Simulation summary

Within PET-OMat-S (machine-learned potential), PbSnTe2 [Pmmm, no. 47] is found to have a ΔE_f of -0.35 eV per atom.

Within DFT (r2SCAN), C38-type MnAlGe is found to have a total magnetic moment per atom of 0.79 μB/atom. Measurements on it find a saturation moment per atom of 0.567 μB (Cu2Sb type, spontaneous moment).

Zr2MoGe2Si4 [C2, no. 5] (external pressure of 6 GPa) was studied in PET-OMat-S (machine-learned potential), where its volume per atom equals 15.5 Å3/atom.

Within SOGGA, RuNiPtIn [F-43m, no. 216] (remark: without LO-TO splitting) is found to have an ω_max(Γ) of 207 cm⁻¹.

Within hybrid DFT (HSE06), Y2AsBi [P4/mmm, no. 123] is found to have a volume per atom of 27.9 Å3/atom.

Within LAK, Sc2TiInO6 [R3] (at 4 GPa) is found to have a density of states within about 0.2 eV of the Fermi energy of 0.362 states/eV per atom, a spin polarization near E_F of 100 % and a highest spin moment of any atom of 0.790 Bohr magnetons.

CIF3 [Cmc2_1, no. 36] (+1.5% (010) biaxial strain) was studied in r2SCAN+D3(BJ), where its computed band gap equals 3.62 eV.

Within r2SCAN+rVV10, CoAgCu2 [Pmm2, no. 25] is found to have a density of states within about 0.2 eV of the Fermi energy of 0.423 states/eV per atom, a spin polarization near E_F of -39.70 % and a highest spin moment of any atom of 2.041 Bohr magnetons.

Cd3PCl3 [Pm] was studied in vdW-DF3-opt2, where its volume per atom equals 28.3 Å3/atom. Experimentally, Cd3PCl3 (P-3m1) has a volume of 25.71 Å³/atom (diffraction).

Within hybrid DFT (HSE06), In3Ga2P2Sb3 [R3m] (remark: doubtful: it includes the strain energy of another functional's geometry) is found to have a ΔE_f of -0.19 eV per atom.

Within hybrid DFT (HSE06), LaCoNb2O7Br [P4/mmm, no. 123] (+1.5% biaxial strain in (001), no Poisson relaxation) is found to have a total magnetic moment per atom of 0.25 μB/atom.

GaAl3P3As [Pm] was studied in DFT (r2SCAN), where its ΔE_f equals -0.66 eV per atom.

Hf3VCo2Ge3 [Amm2, no. 38] was studied in DFT (r2SCAN), where its B_0 equals 175 GPa.

La2Y4Li5Cu [I4/mmm, no. 139] was studied in MVS, where its density of states within about 0.4 eV of the Fermi energy equals 1.001 states/eV per atom.

LiNbO3-type MgTiO3 [R3c] (+2% biaxial strain in the (0001) plane, other dimensions held) was studied in DFT (PBEsol) (remark: doubtful), where its conduction-band effective mass equals 1.95 m_e.

Within DFT (PBEsol), Sc3VCo4 [R-3m, no. 166] is found to have a ΔE_f of -0.27 eV per atom.

Nb2CoCu [I4/mmm, no. 139] (-3% uniaxial strain parallel to [110]) was studied in DFT (r2SCAN), where its density of states within about 0.2 eV of the Fermi energy equals 0.813 states/eV per atom, its total energy per atom referenced to zero strain equals 11.96 meV atom⁻¹ and its applied uniaxial stress (σ > 0 for tension) equals -9.172 GPa.

Within WC, Hf3ZrO8 [R-3m, no. 166] (external pressure of 15 GPa) is found to have a conduction-band effective mass of 0.96 m_e.

cubic BaFeO3 [Pm-3m] (-1.2% uniaxial strain along [111]) was studied in PET-OMat-S (machine-learned potential), where its volume per atom equals 13.0 Å3/atom. Measurements on unstrained BaFeO3 (R3m) find a volume of 13.08 Å³/atom (293 K, diffraction).

Within hybrid DFT (HSE06), CuIn3Sb2S2 [P-4m2] (remark: doubtful: it includes the strain energy of another functional's geometry) is found to have a ΔE_f of -0.33 eV per atom.

Within DFT (r2SCAN), Rh5Sn3 [Cmmm, no. 65] is found to have a density of states within about 0.2 eV of the Fermi energy of 0.529 states/eV per atom.

HfFe2Pd9 [P4/mmm, no. 123] (-1% (110) biaxial strain) was studied in hybrid DFT (HSE06), where its computed band gap equals 0.00 eV.

NiMn2TiO6 [R3, no. 146] was studied in hybrid DFT (HSE06), where its highest spin moment of any atom equals 4.304 Bohr magnetons.

Sc4InAl2N7 [R-3m, no. 166] was studied in DFT (r2SCAN), where its conduction-band effective mass equals 0.45 m_e.

Within DFT (PBEsol), Ru7Rh [P-6m2, no. 187] is found to have a density of states within about 0.2 eV of the Fermi energy of 0.807 states/eV per atom.

KBaMo6Te6 [P-6] was studied in optB88-vdW, where its density of states within about 0.4 eV of the Fermi energy equals 0.325 states/eV per atom.

Within DFT (r2SCAN), MgPb3Se2Te2 [Cmm2, no. 35] (remark: doubtful) is found to have a hole conductivity effective mass (directional harmonic mean) of 0.153 m_e.

FeCo6Pd [Pmm2, no. 25] was studied in MACE-MPA-0 (machine-learned potential), where its volume per atom equals 11.7 Å3/atom.

V5S8 [C2/m, no. 12] (+1.5% (100) biaxial strain) was studied in hybrid DFT (HSE06), where its total magnetic moment per atom equals 0.69 μB/atom.

Within r2SCAN+rVV10, C18H12N4 [P-1, no. 2] is found to have a conduction-band effective mass of 1.28 m_e.

CuAg2In2 [P-3m1, no. 164] was studied in DFT (PBEsol), where its ΔE_f equals 0.03 eV per atom.

Within DFT (r2SCAN), KTi2F7 [Cmmm] is found to have a density of states within about 0.2 eV of the Fermi energy of 0.294 states/eV per atom, a spin polarization near E_F of 100 % and a highest spin moment of any atom of 0.803 Bohr magnetons.